{"compound": "hexagonal Be₃N₂", "space_group": "P6₃/mmc", "method": "N12-SX", "calculated minimum direct band gap [eV]": 6.149, "expt.": "Be3N2 (Ia-3): band gap 3.8 eV (film, ellipsometry)"}
{"compound": "tetragonal ordered Sn₀.₅Ge₀.₂₅Si₀.₂₅ (110)", "space_group": "I-42d", "system": "6.4 Å layer with hydrogen surface passivation", "method": "DFT-HSE06", "calculated minimum direct band gap [eV]": 1.977}